GeSi2O6 (C2) (-1.2% uniaxial strain along [100]) was studied in hybrid DFT (HSE06), where its calculated band-gap energy equals 6.53 eV.
Within revPBE, ordered SnSe0.5S0.5 (P4/mmm) (in the unit cell of Pb2SeS) is found to have a calculated band-gap energy of 0.00 eV.
ordered RbTa0.5Nb0.5O3 (Pmm2) (at a pressure of 20 GPa) was studied in GW (G₀W₀@PBE), where its calculated band-gap energy equals 2.91 eV.
InGaAl2As3Sb (P21) (at 1.5 GPa) was studied in hybrid DFT (HSE06), where its calculated band-gap energy equals 1.51 eV.
Within DFT (PBEsol), HfMoN2 (hafnium molybdenum nitride) (P-6m2) (+2% (0001) biaxial strain) is found to have a calculated band-gap energy of 0.00 eV.
ordered W0.5Mo0.5S2 (P-6m2) was studied in HSE06@PBE, where its calculated band-gap energy equals 1.43 eV. Experimentally, W0.5Mo0.5S2 (alloy, P63/mmc) has a band gap of 1.4 eV (photoluminescence at ambient conditions).
Within HSE06@PBE, BC2N (Pmm2) (-0.75% biaxial strain in the (100) plane) is found to have a calculated band-gap energy of 2.85 eV. Experimentally, unstrained BC2N (phase not stated) has a band gap of 2.0 eV.
NbSnS4 (P3m1) was studied in DFT (r2SCAN), where its calculated band-gap energy equals 0.00 eV.